{"compound": "FeCo4Ni8", "space_group": "C2/m, monoclinic", "system": "pressurized to 4 GPa", "method": "BEEF-vdW", "net magnetization [μ_B/atom]": 1.09}
{"compound": "MgNiO2", "space_group": "Pmmm, orthorhombic", "method": "DFT (r2SCAN)", "net magnetization [μ_B/atom]": 0.00}
{"compound": "U2Ni3Al", "space_group": "P6_3/mmc, hexagonal", "system": "uniaxially strained by +2.4% along [11-20]", "method": "v2-sregTM", "net magnetization [μ_B/atom]": 0.52}
{"compound": "FeBiO", "space_group": "R-3m, rhombohedral", "method": "AM05", "net magnetization [μ_B/atom]": 1.28}
{"compound": "BaVI4", "space_group": "P2/m, monoclinic", "system": "two-up, one-down spin sequence", "method": "HSE06+D3(BJ)", "net magnetization [μ_B/atom]": 0.17}
{"compound": "Cd3Y4Fe2", "space_group": "P2/m, monoclinic", "system": "ferromagnetic order", "method": "HISS", "net magnetization [μ_B/atom]": 0.38}
{"compound": "ScMn5", "space_group": "P6/mmm, hexagonal", "system": "lattice parameters set to ScCo5 values", "method": "DFT-PBEsol", "net magnetization [μ_B/atom]": 0.00}
{"compound": "Mn2FePtNi2", "space_group": "P4mm", "method": "mBEEF", "net magnetization [μ_B/atom]": 2.11}
{"compound": "MnCo3Al2", "space_group": "P-3m1, trigonal", "system": "uniaxially strained by -1.5% along [0001]", "method": "DFT (r2SCAN)", "net magnetization [μ_B/atom]": 0.73}
{"compound": "UAuC2", "space_group": "P4/nmm, tetragonal", "method": "DFT (r2SCAN)", "net magnetization [μ_B/atom]": 0.59}
{"compound": "MnAg7", "space_group": "I4/mmm, tetragonal", "method": "DFT-PBEsol", "net magnetization [μ_B/atom]": 0.00}
{"compound": "FeRh4CuGa2", "space_group": "P4/mmm, tetragonal", "method": "PBEsol+SOC", "net magnetization [μ_B/atom]": 0.57}
{"compound": "MnFe4Al3", "space_group": "P4/mmm", "system": "+1% uniaxial strain along [001]", "method": "hybrid DFT (HSE06)", "net magnetization [μ_B/atom]": 1.89}
{"compound": "VMn2Si", "space_group": "P4/mmm, tetragonal", "method": "TM", "net magnetization [μ_B/atom]": 0.24}
{"compound": "GdSc2ZnN", "space_group": "P4/mmm, tetragonal", "system": "pressurized to 5 GPa", "method": "hybrid DFT (HSE06)", "net magnetization [μ_B/atom]": 1.47}
{"compound": "MnAgIn2Te4", "space_group": "I-42m, tetragonal", "system": "(001)-plane biaxial strain: +3%", "method": "DFT (r2SCAN)", "net magnetization [μ_B/atom]": 0.53}
{"compound": "VRuCu2", "space_group": "P4/mmm, tetragonal", "method": "DFT-PBEsol", "net magnetization [μ_B/atom]": 0.02}
{"compound": "FePtPd3Ir3", "space_group": "Pmm2, orthorhombic", "system": "lattice parameters set to FePtPd3Ni3 values", "method": "DFT-PBEsol", "net magnetization [μ_B/atom]": 0.38}
{"compound": "KReF6", "space_group": "Fm-3m, cubic", "method": "DFT (r2SCAN)", "net magnetization [μ_B/atom]": 0.25}
{"compound": "CoPt3", "space_group": "Pm-3m", "system": "spins tetrahedral", "method": "AM05", "net magnetization [μ_B/atom]": 0.00, "expt.": "Co0.25Pt0.75 (Pm-3m): saturation moment per atom = 0.7 μB"}
{"compound": "Ru3AlCo3", "space_group": "R3m, rhombohedral", "system": "uniaxially strained by -1.2% along [0001]", "method": "DFT (r2SCAN)", "remark": "not the ground state", "net magnetization [μ_B/atom]": 1.18}
{"compound": "CoGeF4", "space_group": "C2/c, monoclinic", "system": "pressurized to 3 GPa", "method": "r²SCAN+rVV10", "net magnetization [μ_B/atom]": 0.50}
{"compound": "CoAg6Al", "space_group": "P4/mmm, tetragonal", "system": "(001)-plane biaxial strain: +1.5%", "method": "TM", "net magnetization [μ_B/atom]": 0.00}
{"compound": "Ba2PdNiSb2", "space_group": "P-6m2, hexagonal", "system": "(0001)-plane biaxial strain: -1.2%", "method": "hybrid DFT (HSE06)", "remark": "doubtful: the cells may be in different spin or electronic states, so their differences needn't come from the stated change", "net magnetization [μ_B/atom]": 0.05}